Calculated properties

| crystal | space group | system | functional | remark | result | expt. |
|---|---|---|---|---|---|---|
| rubidium tribromide | I4/mmm, #139 | - | PBEsol | - | calculated bandgap 0.00 eV | - |
| α-NaOH | Cmcm | - | SevenNet-0 (machine-learned potential) | - | isotropic shear modulus μ (Hill approximation) 12.62 GPa; Hill Young's modulus EH 31.81 GPa; total energy with respect to the P21/m structure 0.00 meV atom⁻¹; polycrystalline Poisson's ratio ν (Hill average) 0.260; longitudinal wave speed cL in a polycrystal 4.450 km/s; vt (polycrystal) 2.534 km/s | - |
| SnGe | P6₃mc, #186 | [112̄0] axis strained uniaxially by +1.6% | PET-OMat-S (machine-learned potential) | - | E_strained − E_unstrained 1.427 meV atom⁻¹; uniaxial normal stress (compression negative) 1.045 GPa | - |
| ZrTiN₂O | Cm, #8 | at 5 GPa | PBEsol | - | unit-cell edge length a 13.03 Å; length of lattice vector b 3.155 Å; c 7.925 Å; crystal density 5.729 g/cc; mean distance to the closest neighbouring atom 2.019 Å; shortest N–neighbor distance in the first coordination shell 1.915 Å | - |
| BaSrHf₂O₆ | P4/mmm, #123 | ordering with P4/mmm symmetry, 67% of pairs unlike | PBEsol | doubtful: it includes the strain energy of another functional's geometry | relative energy vs. Fm3̄m ordering -1.630 meV atom⁻¹ | - |
| FeCo2Pt | Pmmm | - | r2SCAN | - | electronic density of states near the Fermi level (within about 0.2 eV) 0.820 states/eV per atom; average electron speed at the Fermi level 3.332 10⁵ m/s; spin polarization P close to the Fermi level -66.58 %; largest local spin magnetic moment μ_spin 2.905 μB | - |
| InAl₃O₆ | Cm, #8 | under biaxial strain of +0.8% in the (010) plane | TPSS | - | calculated bandgap 3.28 eV | - |
| Al₂PSb | P3m1, #156 | - | PBE | - | cell volume per atom 25.2 Å^3/atom | - |
| PdSeS | P21/c | +1% uniaxial strain along [001] | rVV10 | - | unit-cell edge length a 5.716 Å; length of lattice vector b 5.818 Å; c 7.734 Å; crystal density 5.619 g/cc; mean distance to the closest neighbouring atom 2.323 Å; shortest S–neighbor distance in the first coordination shell 2.140 Å | - |
| fluorite cadmium(II) fluoride | - | - | GW (G₀W₀@PBE) | - | calculated minimum direct band gap 6.162 eV | smallest direct gap = 8.7 eV |
| MoReSe₄ | - | sheet, lattice parameters set to MoReS₄ values | PBEsol | - | electronic density of states near the Fermi level (within about 0.2 eV) 0.367 states/eV per atom | - |
| α-Al2O3 | R-3c | -2.4% biaxial strain in the (0001) plane | PBE | without LO-TO splitting | highest-frequency Γ mode without LO–TO splitting 755 cm-1 | unstrained Al2O3 (corundum, R-3c): highest zone-centre phonon = 751 cm⁻¹ (ceramic, Raman backscattering) |
| Ga2AlPAs2 | Pm | - | PBE+D3(BJ) | - | hole effective mass (harmonic mean over directions) 0.162 mₑ | - |
| VSiC₂ | P3m1, #156 | lattice parameters set to MoSiC₂ values | PBE | - | calculated bandgap 0.00 eV | - |
| TiFeCoNi | P4mm, #99 | - | PBE | - | crystal density 7.480 g/cc; mean distance to the closest neighbouring atom 2.476 Å; unit-cell edge length a 3.035 Å; c 5.335 Å; Ni-site bond length averaged over the 14 nearest neighbours 2.693 Å | - |
| WGeSi₂O₈ | C2/m, #12 | [010] axis strained uniaxially by +1% | PBEsol | - | cell volume per atom 9.2 Å^3/atom | - |